Simulation summary

N₃SO₂F (fluorosulfuryl azide) (Cc, No. 9), P = 1.5 GPa
functional: r²SCAN+D3(BJ)
remark: doubtful: two programs disagree under rVV10
ΔV/V: -8.925 %

TiTaNb₂W₄ (C2/m, No. 12)
functional: BEEF-vdW
cell volume per atom: 16.8 Å3/atom

CsSbO₂ (C2/c, No. 15)
functional: DFT-PBEsol
cell volume per atom: 23.4 Å3/atom

Ti2WAl (Fm-3m)
functional: DFT-r2SCAN
DOS near E_F (about ±0.2 eV): 0.653 states/eV per atom
average Fermi velocity: 3.327 10⁵ m/s
Drude ħω_p (rms average over x, y and z): 3.585 eV
mean ρ_0 × λ over crystal directions: 12.70 10⁻¹⁶ Ω m²

Hg₄SSe₂Te (R3m, No. 160)
functional: DFT (LDA)
cell volume per atom: 27.6 Å3/atom

CsRbP2F8 (C2), on the lattice of CsRbAs2F8
functional: DFT-PBEsol
lowest optical phonon frequency at Γ (imaginary shown as negative): 32.97 cm⁻¹
direction-averaged optical dielectric constant: 2.094
long-wavelength index of refraction (isotropic average): 1.447

PbZn₃S₂Se₂ (Pm, No. 6), same cell size and shape as HgZn₃S₂Se₂
functional: DFT-PBEsol
computed minimum direct energy gap: 1.724 eV

LaPO₄ (lanthanum phosphate) (I4₁/a, No. 88)
functional: DFT-r2SCAN
calculated density: 5.231 g cm⁻³
mean nearest-neighbour distance: 1.709 Å
lattice constant a: 4.995 Å
cell parameter along the c axis: 11.90 Å
mean distance d_avg of the 4 nearest atoms from the P site: 1.545 Å
experimental value: LaPO4 (monazite, P21/c): density 5.08 g/cm³ (calculated from cell)

RbNaZnS₂ (C2/c, No. 15), same cell size and shape as CsNaZnS₂
functional: DFT-PBEsol
lowest optical phonon frequency at Γ (imaginary shown as negative): 32.07 cm⁻¹
direction-averaged optical dielectric constant: 4.092
long-wavelength index of refraction (isotropic average): 2.023

Heusler FeCo₂Ge (Fm3̄m, No. 225)
functional: HSEsol
remark: without LO-TO splitting
maximum zone-center phonon frequency (no LO-TO splitting): 263 cm⁻¹

TaNbCo₆ (P4/mmm, No. 123)
functional: DFT-PBEsol
remark: doubtful: the average over energy may be far from the value at the Fermi level itself, and can even change the other way
DOS near E_F (about ±0.2 eV): 0.976 states/eV per atom

MgPt₃Se₈ (R3̄m, No. 166)
functional: BEEF-vdW
cell volume per atom: 23.5 Å3/atom

Ta5Nb3Pt4 (I4mm)
functional: optB88-vdW
remark: doubtful: it includes the strain energy of another functional's geometry
mixing energy relative to Nb₂Pt and Ta₂Pt in the P4/nmm structure: -19.29 meV/atom

AlAs (aluminum arsenide) (P4₂/mnm, No. 136)
functional: DFT-PBEsol
remark: without LO-TO splitting
maximum zone-center phonon frequency (no LO-TO splitting): 373 cm⁻¹
experimental value: AlAs (zinc blende, F-43m): highest zone-centre phonon 363 cm⁻¹ (Raman)

KLa2NbO6 (C2/m)
functional: r²SCAN+rVV10+SOC
computed minimum direct energy gap: 4.173 eV

Cu₆SnGe (P6̄m2, No. 187)
functional: DFT-PBEsol
lowest optical phonon frequency at Γ (imaginary shown as negative): 90.09 cm⁻¹
basal-plane ρ_e-ph at 300 K: 8.744 uOhm cm
ρ_ph(300 K) along c: 7.048 uOhm cm
electron-phonon coupling constant λ: 0.305
mean free path l_e of conduction electrons at 300 K: 12.63 nm